Calculated properties

HSE06 run on AcInOSe2 (P4/nmm) finished: mean electron effective mass = 0.83 m_e
r²SCAN run on Fe-langasite Sr3Fe3Si2NbO14, 120-degree spin ordering finished: energy relative to the parallel start = -37.97 meV per Fe atom
r²SCAN run on InAlTe2 (I4/mcm) finished: volume = 31 Å³/atom
AM05 run on KH (Fm-3m) finished: bulk modulus = 13 GPa; vs measured: bulk modulus 15.6 GPa (powder, high-pressure X-ray diffraction)
LDA (VWN) run on W2CoAl3 (R-3m), (0001) in-plane biaxial strain of -3% finished: density of states within about 0.2 eV of the Fermi level = 0.302 states/eV per atom
r²SCAN run on Sc2Ti2Ni7Pd5 (I-42m) finished: volume = 13 Å³/atom
LDA run on HgCl2 (Pnma) finished: calculated band gap = 2.7 eV; vs measured: band gap 4.4 eV
GW (G₀W₀@HSE06) run on C15H26O3S (P1), pressurized to 0.5 GPa finished: calculated band gap = 7.4 eV
TASK run on YLuH2O2S2 (Pm), (001) in-plane biaxial strain of +2.4% finished: mean electron effective mass = 1.41 m_e
PET-OMat-S (machine-learned potential) run on La2Pt2SiGe3 (Amm2), -3% uniaxial strain along [001] finished: volume = 21 Å³/atom
RPA@r2SCAN run on Sc2IrAgAl4 (Amm2) finished: formation energy = -0.6 eV/atom
MACE-MPA-0 (machine-learned potential) run on Cd4HgSe2Te3 (R3m), uniaxial strain ∥ [11-20]: +2.4% finished: volume = 34 Å³/atom
Hartree-Fock run on Y3InS6 (Cmc21), -2.25% [100] uniaxial strain, lateral dimensions fixed finished: calculated band gap = 9.4 eV
AM05 run on U2W (I4/mmm) (remark: doubtful: it includes the strain energy of another functional's geometry) finished: formation energy = 0.2 eV/atom
HISS run on W2MoSiC4 (P3m1), (0001) in-plane biaxial strain of -3% finished: calculated band gap = 0.0 eV
LDA run on GaSH (Amm2) finished: calculated smallest direct gap = 2.828 eV